{"compound": "C10H8", "space_group": "P21/c", "system": "at 1 GPa", "method": "rVV10", "lowest optical phonon frequency at Γ (imaginary shown as negative) [cm^-1]": 69.90}
{"compound": "Ti₂RuNiSb₂", "space_group": "I-42d", "method": "MACE-MPA-0 (machine-learned potential)", "polycrystalline shear modulus in the Voigt-Reuss-Hill approximation [GPa]": 61.10, "Hill-averaged Young's modulus [GPa]": 161.7, "single-crystal elastic constant C11 [GPa]": 255.3, "single-crystal elastic constant C12 [GPa]": 100.2, "single-crystal elastic constant C13 [GPa]": 100.6, "single-crystal elastic constant C33 [GPa]": 259.1}
{"compound": "La4SbTe3", "space_group": "Cmmm", "method": "r²SCAN+SOC", "density of states within about 0.2 eV of the Fermi energy [states/eV per atom]": 0.549}
{"compound": "TaSi2", "space_group": "Cmcm", "experimental value": "TaSi2 (P6422): volume 14.47 Å³/atom (diffraction)", "method": "r2SCAN meta-GGA", "volume [Å^3/atom]": 14.9}
{"compound": "ScTaCoSi₂", "space_group": "C2/m", "system": "-1% biaxial strain in the (010) plane", "method": "DFT (PBEsol)", "volume [Å^3/atom]": 14.3}
{"compound": "CrPTe₃", "space_group": "C2/m", "system": "+2% biaxial strain in the (001) plane, other dimensions held", "method": "rev-vdW-DF2", "mean nearest-neighbour distance [Å]": 2.589, "min. Cr–1NN distance [Å]": 2.730, "maximum first-shell bond length around chromium [Å]": 2.738}
{"compound": "Rh3Ag2", "space_group": "R-3m", "method": "r2SCAN meta-GGA", "volume [Å^3/atom]": 15.0}
{"compound": "Cu₂B₂S₂TeSe", "space_group": "C2", "method": "HSE06 hybrid DFT", "theoretical E_gap [eV]": 2.19}
{"compound": "α-Ti", "experimental value": "band gap 0 eV (a metal, no gap)", "method": "rSCAN", "theoretical E_gap [eV]": 0.00}
{"compound": "RbK₂Cu₃As₂", "space_group": "R-3m", "method": "r2SCAN meta-GGA", "B_0 [GPa]": 27}
{"compound": "Ti₂MnIn", "space_group": "P4/mmm", "system": "at 2 GPa", "method": "MS2", "volume [Å^3/atom]": 15.5}
{"compound": "Cu₃CS₄", "space_group": "I-42m", "system": "+0.5% uniaxial strain along [001]", "method": "r²SCAN-L", "theoretical E_gap [eV]": 0.00}
{"compound": "Y₈AlSb₃Te₄", "space_group": "R-3m", "method": "r2SCAN meta-GGA", "density of states within about 0.4 eV of the Fermi energy [states/eV per atom]": 0.318}
{"compound": "Ti₂MnCdC", "space_group": "P4/mmm", "method": "PBEsol+SOC", "density of states within about 0.4 eV of the Fermi energy [states/eV per atom]": 0.787}
{"compound": "Co₄Pd₃Ni₂", "space_group": "C2/m", "method": "DFT (PBEsol)", "volume [Å^3/atom]": 12.0}
{"compound": "Nb₃C₄", "space_group": "Immm", "system": "on the lattice of Nb3B4", "method": "HSE06 hybrid DFT", "density of states within about 0.2 eV of the Fermi energy [states/eV per atom]": 0.324}
{"compound": "MgLi₂SiTe₄", "space_group": "I-42m", "method": "HSE06 hybrid DFT", "theoretical E_gap [eV]": 2.30}
{"compound": "Mg₂Ti₄CN", "space_group": "P-3m1", "system": "-2% uniaxial strain along [0001]", "method": "rMS-RPBEl", "density of states within about 0.2 eV of the Fermi energy [states/eV per atom]": 0.628, "E_strain [meV/atom]": 3.762, "uniaxial stress (+ tensile, − compressive) [GPa]": -3.966}
{"compound": "HfSnO₄", "space_group": "C2/m", "method": "r2SCAN meta-GGA", "volume [Å^3/atom]": 14.2}
{"compound": "Mg₂Zn₅O₇", "space_group": "Imm2", "method": "DFT (PBEsol)", "ΔH_f [eV atom⁻¹]": -1.83}
{"compound": "RbLaAs", "space_group": "Imm2", "system": "on the lattice of KLaAs", "method": "r2SCAN meta-GGA", "density of states within about 0.2 eV of the Fermi energy [states/eV per atom]": 0.555}
{"compound": "chloranil (C₆Cl₄O₂)", "method": "SevenNet-l3i5+D3(BJ) (machine-learned potential)", "lowest optical phonon frequency at Γ (imaginary shown as negative) [cm^-1]": 21.78}
{"compound": "SrAsH", "space_group": "R3m", "system": "-0.75% biaxial strain in the (0001) plane", "method": "PBEsol+D3", "hole conductivity effective mass (directional harmonic mean) [m_0]": 0.231, "E_strain [meV/atom]": 0.634, "⟨σ_∥⟩ (tension positive) [GPa]": -0.562}
{"compound": "Ti₄Mn₃Fe", "space_group": "I4/mmm", "system": "I4/mmm order with 50% unlike pairs", "method": "SCAN", "remark": "doubtful: it includes the strain energy of another functional's geometry", "energy relative to the P4/mmm ordering [meV/atom]": -0.270}
{"compound": "TaS₂", "space_group": "R-3m", "system": "at 6 GPa", "method": "HSE06+D3(BJ)", "density of states within about 0.2 eV of the Fermi energy [states/eV per atom]": 0.360, "average v_F [10⁵ m/s]": 7.077}
{"compound": "LaF₃", "space_group": "Pmmn", "method": "DFT-LDA", "remark": "doubtful", "hole conductivity effective mass (directional harmonic mean) [m_0]": 2.069}
{"compound": "Pb₅ZnSe₆", "space_group": "C2/m", "method": "DFT (PBEsol)", "remark": "doubtful", "electron effective mass [m_0]": 0.15}
{"compound": "Ta₆NiPt", "space_group": "Pm-3", "method": "PET-OMat-S (machine-learned potential)", "remark": "without LO-TO splitting", "highest Γ-point phonon frequency [cm^-1]": 251}
{"compound": "Pb2Cd2S3Se", "space_group": "P4/mmm", "method": "DFT (PBEsol)", "volume [Å^3/atom]": 23.5}
{"compound": "Hf₂VSe₄Te₂", "space_group": "C2/m", "system": "at 6 GPa", "method": "PBEsol+DMFT", "largest long-lived d-shell local moment in the paramagnetic state [Bohr magnetons]": 1.593, "instantaneous d-shell moment (maximum over sites) [Bohr magnetons]": 2.267, "quasiparticle mass enhancement factor m*/m_b": 2.309}
{"compound": "RbKZnSe", "space_group": "F-43m", "method": "AM05+U", "theoretical lowest direct bandgap [eV]": 1.793}
{"compound": "Ca₂TaO₃", "space_group": "Immm", "system": "at 16 GPa", "method": "HSE06 hybrid DFT", "density of states within about 0.2 eV of the Fermi energy [states/eV per atom]": 0.231}